Eu4As2O (space group No. 139) by DFT (PBEsol) -> a-axis length 4.653 Å, lattice parameter c 15.64 Å, mass per unit volume 7.588 g/cm^3, ⟨dNN⟩ 2.628 Å, mean nearest-neighbor distance dNN(Eu) 2.514 Å [observed: a = 4.792, c = 16.193 Å (diffraction)]
AuAlZn (space group No. 129), 3/3 superlattice by r2SCAN meta-GGA -> atomic volume 18.1 A^3/atom
FeRuN4 (space group No. 18), 2/2 superlattice by r2SCAN meta-GGA -> atomic volume 8.3 A^3/atom
MgHfNbC (space group No. 13), 2/2 superlattice by r2SCAN+SOC -> ΔHf -0.46 eV per atom
lime (CaO) by GW (G0W0@r2SCAN) -> calculated band gap Eg 6.18 eV [observed: band gap = 7.0 eV]
Y4CdPdAg2 (space group No. 123), 1/1 superlattice by HSE06 hybrid DFT -> calculated band gap Eg 0.00 eV
HfRuGe (space group P-6m2) by DFT (PBEsol) -> ΔHf -0.58 eV per atom
TaIr5 (space group No. 12) by LAK -> density of states within about 0.4 eV of the Fermi energy 0.763 states/eV per atom
ordered Pd2AgZn0.5Hg0.5 (space group No. 51), 2/2 superlattice by DFT (PBEsol) -> atomic volume 15.5 A^3/atom
CoTeS (space group No. 31) by r2SCAN meta-GGA -> mass per unit volume 6.628 g/cm^3, ⟨dNN⟩ 2.425 Å, a-axis length 3.724 Å, unit-cell parameter b 4.923 Å, lattice parameter c 5.975 Å, mean nearest-neighbour (NN) distance of tellurium for a coordination number of 4 2.539 Å
TiVN2 (space group No. 166), 2/2 superlattice by DFT (PBEsol) -> density of states within about 0.4 eV of the Fermi energy 0.604 states/eV per atom
SrH2S2, isolated sheet by HSE06+D3 -> calculated band gap Eg 4.92 eV
MgMnMo2O8 (space group No. 3), 1/1 superlattice by r2SCAN meta-GGA -> ΔHf -2.37 eV per atom
KO (space group Cmce) by HSE06 hybrid DFT -> calculated band gap Eg 4.09 eV
Sc2NAs (space group R-3m) by OFR2 (remark: doubtful: it includes the strain energy of another functional's geometry) -> ΔHf -1.61 eV per atom
Nb2Mo4Co3Ru3 (space group No. 25), 2/2 superlattice by SOGGA11 -> net spin moment 0.02 μB per atom